crystal & symmetry & case & functional & remark & result & measured \\
\hline
FeSbP & Pmn21 & on the lattice of RuSbP & r²SCAN & - & bulk modulus 81 GPa & - \\
Al2PAs & R3m & -1.6% biaxial strain in the (10-10) plane & evGW0@r²SCAN & - & computed band gap 2.06 eV & - \\
AuGaP2Se6 & P-31c, no. 163 & - & rev-vdW-DF2 & - & volume 23.5 Å³/atom & - \\
C8H8N4O2 & P21/c, no. 14 & - & HSE06+D3 & - & computed smallest direct gap 5.688 eV & - \\
Zr2WAl & P4/mmm, no. 123 & - & r²SCAN & - & elastic Debye temperature 331.0 K & - \\
AlBiS & Cmc21, no. 36 & - & r²SCAN & - & volume 27.6 Å³/atom & - \\
MnPt7 & Cmmm & - & PBEsol & - & magnetic moment 0.54 μB/atom & - \\
La2FeRu2Ni & C2/m, no. 12 & - & MACE-MPA-0 (machine-learned potential) & - & bulk modulus 112 GPa & - \\
HfTi2MoC2N2 & P1 & - & r²SCAN & - & density 8.342 g/cm³; mean distance to the nearest neighbour 2.130 Å; lattice constant a 5.381 Å; lattice constant b 5.391 Å; lattice constant c 6.171 Å & - \\
CsCuF6 & R-3 & - & PET-MAD-S 1.6 (machine-learned potential) & without LO-TO splitting & highest zone-center phonon 674 cm-1 & - \\
SnO & Cmce, no. 64 & under 4 GPa & GLLB-SC & - & computed band gap 2.00 eV & SnO (P4/nmm) at ambient pressure: band gap = 0.7 eV (indirect, optical absorption) \\
FeCoAl2 & I41/amd & - & PBEsol & - & formation energy -0.50 eV/atom & - \\
Ba2NiF6 & P-3m1, no. 164 & - & WC & - & magnetic moment 0.22 μB/atom & - \\
In2Ga2AlSb5 & C2221, no. 20 & +1% equibiaxial strain in (001), other strain components zero & HSE06 & - & computed band gap 0.56 eV & - \\
CdTa2O6 & C2/m & - & v2-sregTM & - & hole mass (harmonic mean over directions) 1.227 m_e & - \\
Sr9Cd4Bi9 & Pbam, no. 55 & (010)-plane biaxial strain: +1% & HSE06 & - & volume 35.6 Å³/atom & - \\
Lu2SbO2 & I4/mmm, no. 139 & - & MACE-MPA-0 (machine-learned potential) & without LO-TO splitting & highest zone-center phonon 517 cm-1 & - \\
Nb5Cr3 & P4/mmm & - & r²SCAN & - & density of states within about 0.2 eV of the Fermi level 0.998 states/eV per atom & - \\
SrPbW2O8 & I-4, no. 82 & - & r²SCAN+rVV10 & - & hole mass (harmonic mean over directions) 2.510 m_e & - \\
K2FeF5 & P4/mmm, no. 123 & - & PBEsol & - & formation energy -2.51 eV/atom & - \\
K2PbCd2Te4 & C2/m, no. 12 & - & MACE-MPA-0+D3(BJ) (machine-learned potential) & - & bulk modulus 20 GPa & - \\
AlN & F-43m & at 12 GPa & r²SCAN & - & volume 9.9 Å³/atom & AlN (P63mc) at ambient pressure: volume = 10.43 Å³/atom (diffraction) \\
ordered In0.4Ga0.6N & R3m, no. 160 & - & PET-MAD-S 1.6 (machine-learned potential) & - & bulk modulus 163 GPa & - \\
Sr2Sc2O5 & P4/mmm, no. 123 & (100)-plane biaxial strain: -1.5% & DD-r²SCANH & - & computed band gap 4.57 eV & - \\
Zr3Zn4Si2 & P-62m, no. 189 & - & PET-OMAD-S (machine-learned potential) & - & bulk modulus 120 GPa & - \\
YIrAl & P-62m, no. 189 & constrained to the UIrAl lattice & N12 & - & computed band gap 0.00 eV & - \\
bcc W & - & -1.5% uniaxial deformation along [110] & PBEsol & - & density of states within about 0.2 eV of the Fermi level 0.460 states/eV per atom; mean Fermi velocity 8.090 10⁵ m/s; energy relative to the unstrained cell 4.962 meV/atom; uniaxial stress, positive in tension -6.382 GPa & - \\
TiB & Pnma & +2.4% biaxial strain in the (010) plane & mBEEF & - & computed band gap 0.00 eV & unstrained TiB (Pnma): band gap = 0 eV (a metal, no gap) \\
NiAl5 & P-3m1, no. 164 & - & HSE06 & - & computed band gap 0.00 eV & - \\
Fe2Ni & P-3m1 & -3% biaxial strain in the (11-20) plane & EAM (force field) & - & energy relative to the unstrained cell 25.12 meV/atom; mean in-plane stress, positive in tension -13.27 GPa & - \\
RhCoHgAl & F-43m & on the lattice of RhCoZnAl & PBEsol & - & bulk modulus 357 GPa & - \\
CrMnAs2 & Pmn21, no. 31 & - & LDA & - & computed band gap 0.00 eV & - \\